{"compound": "Zn3Cr3O8", "space_group": "R-3m, #166", "method": "r²SCAN+U", "volume-normalised absorption cross-section of a small spherical particle in water over 400–700 nm [μm²/μm³]": 1.4, "volume-normalised absorption cross-section of a small spherical particle in water over 700–1350 nm [μm²/μm³]": 3.2}
{"compound": "MnPtGa", "space_group": "P-62m, #189", "method": "r2SCAN", "mean Bader basin volume V_Bader of Mn [Å³]": 11.2, "mean Bader basin volume V_Bader of Pt [Å³]": 21.0, "mean Bader basin volume V_Bader of Ga [Å³]": 13.2}
{"compound": "ScPd2Al", "space_group": "P6_3/mmc, #194", "method": "r2SCAN", "wavelength of the reflectance dip [nm]": 560, "minimum reflectance of the dip [%]": 34}
{"compound": "SrAu", "space_group": "Cmcm, #63", "method": "r2SCAN", "ρλ product along the least favorable axis [×10⁻¹⁶ Ω m²]": 22.7}
{"compound": "V2O5", "space_group": "P21/c", "method": "r²SCAN+rVV10", "bulk modulus [GPa]": 22, "observed": "V2O5 (Pmmn): bulk modulus 50 GPa"}
{"compound": "CsAgBrCl", "space_group": "P4/nmm, #129", "method": "r²SCAN+SOC", "valence-band spin splitting [meV]": 0.00, "valence-band linear Rashba/Dresselhaus spin-splitting coefficient [eV Å]": 0.00, "conduction-band spin splitting [meV]": 0.00, "coefficient α of the linear-in-k spin splitting in the conduction band [eV Å]": 0.00}
{"compound": "Ti3IrN", "space_group": "Cmcm, #63", "method": "r2SCAN", "mean Bader charge on titanium atoms [e]": 1.40, "mean Bader charge on iridium atoms [e]": -2.33, "mean Bader charge on nitrogen atoms [e]": -1.88}
{"compound": "TiSn2O4", "space_group": "P4_2/mbc, #135", "method": "HSE06", "calculated smallest valence-to-conduction band separation at the same k-point [eV]": 1.99, "calculated SOC-corrected band gap [eV]": 1.95, "calculated spin-orbit-corrected direct band-gap energy [eV]": 1.97, "observed": "band gap 1.5 eV (powder, surface photovoltage spectroscopy)"}